At the PBEsol level, A-La2O3 (-2.4% equibiaxial strain in (0001), other strain components zero) shows a lowest zone-center optical phonon frequency (negative if imaginary) of 109.5 cm-1.
According to revTPSS, RuPtGeSi in P4mm, no. 99 (remark: doubtful: it includes the strain energy of another functional's geometry) has an E_form of -0.40 eV atom⁻¹.
According to PBEsol, face-centered cubic Au has an elastic tensor component C44 of 37.70 GPa, a ν (Hill average) of 0.430, a longitudinal sound velocity vl (polycrystalline) of 3.313 km s⁻¹, a vt (polycrystal) of 1.157 km s⁻¹ and an elastic-constant Debye temperature TD of 151.5 K. In experiments on it, the C44 is 42 GPa (fcc), the Poisson's ratio is 0.44 (fcc), the longitudinal speed of sound is 3.24 km/s (polycrystal, 295 K), the transverse speed of sound is 1.2 km/s (approximate) and the Debye temperature is 165 K (compiled low-temperature limit).
At the r2SCAN level, TiV3O8 in P2/m (at 5 GPa) shows a density of states within about 0.4 eV of the Fermi energy of 0.395 states/eV per atom, a degree of spin polarisation around EF of 99.56 % and a largest local spin magnetic moment μ_spin of 1.288 Bohr magnetons.
At the PBE level, Sr2BiNbO6 in Amm2, no. 38 shows a shear modulus (VRH average) of 12.76 GPa, a VRH-averaged elastic modulus E of 34.53 GPa, a ν (Hill average) of 0.353, a longitudinal sound velocity vl (polycrystalline) of 3.757 km s⁻¹ and a vt (polycrystal) of 1.792 km s⁻¹.
According to HSE06@PBE, cubic KAlO2 (at the lattice parameters of RbAlO2) has a theoretical minimum direct band gap of 4.450 eV.
According to PET-OMAD-S (machine-learned potential), YScAl2P4 in R-3m, no. 166 has an E_form of -0.93 eV atom⁻¹.
At the PBE level, Y3NiAlS7 in P63 (no spin) shows a lattice constant a of 9.568 Å, a lattice parameter c of 6.119 Å, a ρ_calc of 3.949 g/cm³ and an average distance from each atom to its closest neighbor of 2.429 Å.
At the LDA level, monoclinic CoGe shows a shortest Co–neighbor distance in the first coordination shell of 2.324 Å and a longest Co bond length in the first coordination shell of 2.641 Å.
According to B3PW91, SiGe7 in P-43m has a theoretical minimum direct band gap of 1.028 eV.
According to PET-MAD-S 1.6 (machine-learned potential), AgInAsCl in P3m1 (+1% biaxial strain in the (0001) plane) has a lowest zone-center optical phonon frequency (negative if imaginary) of 24.43 cm-1.
At the LDA level, HfV2MoN4 in P2/m (-2.4% biaxial strain in the (001) plane, other dimensions held) shows a density of states within about 0.2 eV of the Fermi energy of 0.347 states/eV per atom.
At the SevenNet-l3i5 (machine-learned potential) level, PbFe2TiO6 in R3, no. 146 (+1% (0001) biaxial strain) shows an atomic volume of 12.1 A^3/atom.
At the PBEsol level, Zr3VC4 in Pm-3m, no. 221 shows an atomic volume of 11.8 A^3/atom.
According to PBEsol, SrHfBi2Sb2 in Aem2 has an atomic volume of 29.2 A^3/atom.
According to r2SCAN, Al2PSb in P3m1 has a theoretical minimum direct band gap of 0.629 eV.